SevenNet-l3i5 (machine-learned potential) predicts that tetragonal Ca₂Au₅Al₂ in P4/mmm, no. 123 (-0.5% equibiaxial strain in (100)) has a volume of 21.1 Å³/atom.
PET-OMAD-S (machine-learned potential) gives In2Ga5PSb6 in R3m a volume of 28.9 Å³/atom.
r²SCAN+D3(BJ) gives C2Br3N in Cmc21 (at 3 GPa) a volume of 19.8 Å³/atom.
WC gives tetragonal Co₃Mn₂Ru₂Ni in P4̄m2, no. 115 a net moment of 0.54 μB/atom.
r²SCAN gives Ni3Se4 in Fd-3m (+1.5% biaxial strain in the (001) plane, other dimensions held) a mean distance to the nearest neighbour of 2.347 Å, a shortest distance from Se to its first shell of neighbours of 2.320 Å and a longest distance from Se to its first shell of neighbours of 2.428 Å.
MS1 gives rhombohedral BaSrSTe in R3m, no. 160 a volume of 35.7 Å³/atom.
PBEsol predicts that orthorhombic Fe₂CoNiB₄ in Amm2, no. 38 (-1% equibiaxial strain in (010)) has a longest distance from B to its first shell of neighbours of 2.142 Å and a strain normal to the (010) plane of 1.149 %.
PBEsol gives rhombohedral NaLaCu₂I₆ in R3̄, no. 148 an energy of formation of -1.02 eV/atom.
r²SCAN predicts that orthorhombic MgPb₂SSe₂ in Cmc2₁, no. 36 has a hole mass (harmonic mean over directions) of 0.232 m_e.
r²SCAN predicts that Bi2MnAlO6 in P4/mmm has a density of 8.871 g/cm³, a mean distance to the nearest neighbour of 2.046 Å, a lattice constant a of 5.411 Å, a lattice constant c of 3.810 Å and a mean distance from the Mn site to its 6 nearest neighbours of 1.940 Å.
r²SCAN+rVV10 predicts that tetragonal TlPb₂F₅ in I4/mmm, no. 139 has a lowest optical phonon at the zone centre (negative if imaginary) of 41.20 cm⁻¹.
MACE-MPA-0 (machine-learned potential) predicts that L12 CrPt3 in Pm-3m has a volume of 15.1 Å³/atom. As measured, CrPt3 (Pm-3m) has a volume of 14.52 Å³/atom (diffraction).
r²SCAN+rVV10 gives Mn2GeBr6 in P-31m (P-31m order with 33% unlike pairs) a volume of 27.4 Å³/atom.
PBEsol predicts that hexagonal Cr₅Ge₃C in P6₃/mcm, no. 193 (under uniaxial strain of -3.6% in the [0001] direction, other dimensions fixed) has a net moment of 0.00 μB/atom.
r²SCAN gives famatinite-type In₀.₇₅Ga₀.₂₅As in I4̄2m, no. 121 a lattice constant a of 6.000 Å, a lattice constant c of 11.98 Å, a density of 5.497 g/cm³, a mean distance to the nearest neighbour of 2.535 Å, a shortest distance from Ga to its first shell of neighbours of 2.472 Å and a longest distance from Ga to its first shell of neighbours of 2.472 Å.
PBEsol+SOC predicts that AlB2-type TaB₂ has a density of states within about 0.4 eV of the Fermi level of 0.329 states/eV per atom.
rev-vdW-DF2 gives sudovikovite (PtSe₂) a calculated band gap of 0.00 eV. Experimentally, PtSe2 (1T, P-3m1) has a band gap of 0.62 eV (film, bilayer, scanning tunneling spectroscopy).
RPA@r²SCAN gives tetragonal MgLiP in P4/nmm, no. 129 an energy of formation of -0.82 eV/atom.
PBEsol predicts that hexagonal Sc₃Zr₃VBi₂ in P6̄2m, no. 189 has a density of states within about 0.2 eV of the Fermi level of 0.988 states/eV per atom.
MACE-MPA-0+D3(BJ) (machine-learned potential) gives orthorhombic IrSeBr in Pmmn, no. 59 (at 2 GPa) a volume of 22.0 Å³/atom.
r²SCAN+D4 predicts that Ag2Cu5 in R-3m has a density of states within about 0.2 eV of the Fermi level of 0.274 states/eV per atom and an energy relative to the I4/mmm structure of 47.78 meV/atom.
SOGGA gives α-PbO2-type SnO2 in Pbcn (-4.5% biaxial strain in the (100) plane) an onset of strong absorption (10 per μm) of 3.634 eV, a reflectance at 589 nm of 15.63 %, a refractive index at 589 nm of 2.303, an extinction coefficient at 589 nm of 0.100, a refractive index at 193 nm of 2.228 and an extinction coefficient at 193 nm of 0.786. In experiments on unstrained SnO2 (tetragonal, P42/mnm), the refractive index is 1.997 (293 K).
LDA gives Zn5HgSe3Te3 in P3m1 (+6.75% shear strain between [11-20] and [1-100]) a calculated band gap of 0.00 eV.
PBEsol gives Pd3Mn7 in C2/m (on the lattice of Pd3Ni7) (remark: doubtful) a net moment of 0.49 μB/atom.